Computed values

## Hf₄Mn (Ibam)
DFT-PBEsol results
average volume per atom: 19.7 Å3/atom

## Ga₇AlSe₅S₃ (P3m1), under 2 GPa pressure
rev-vdW-DF2 results
average volume per atom: 22.5 Å3/atom

## Y6As2SbBi3 (C2/m), -4.5% uniaxial strain along [100]
DFT (r2SCAN) results
average volume per atom: 28.0 Å3/atom

## PbH₄ (C2/c), under 1 GPa pressure
rev-vdW-DF2 results
average volume per atom: 13.7 Å3/atom

## HfRu5Al4 (P4/mmm), at 5 GPa
MS-PBEl results
average volume per atom: 13.8 Å3/atom

## Hf₃ZrO₈ (Cm)
DFT (r2SCAN) results
average volume per atom: 9.9 Å3/atom

## Zn₂InSb₂ (I4/mmm), -2.4% biaxial strain parallel to (110)
DFT-PBEsol results
average volume per atom: 23.4 Å3/atom

## V₂Mn₄GeSi (P4/mmm), P4/mmm chemical order, 33% hetero-pairs
DFT (r2SCAN) results
average volume per atom: 11.4 Å3/atom

## Pt₇Cu (Fm3̄m)
DFT (LDA) results
average volume per atom: 14.3 Å3/atom
observed: volume = 14.77 Å³/atom (diffraction)

## K2MnGeF6 (R-3)
DFT (r2SCAN) results
average volume per atom: 15.5 Å3/atom

## monoclinic barium bismuthate (C2/m), +3% [001] uniaxial strain
DFT-PBEsol results
average volume per atom: 16.6 Å3/atom
observed: unstrained BaBiO3 (C2/m): volume = 16.35 Å³/atom (diffraction)

## Ti₅WMn₄ (P4/mmm), under 12 GPa pressure
DFT-PBEsol results
average volume per atom: 12.6 Å3/atom

## Pb₄GeSe₃Te₂ (R3̄m)
DFT (r2SCAN) results
average volume per atom: 30.0 Å3/atom

## TiZrO₄ (C2/m), +1.5% [001] uniaxial strain
DFT (r2SCAN) results
average volume per atom: 13.4 Å3/atom

## Pb2Sn2STe3 (P4mm)
LAK results
average volume per atom: 35.7 Å3/atom

## Ti₂SiGe₃ (C2)
DFT (r2SCAN) results
average volume per atom: 15.4 Å3/atom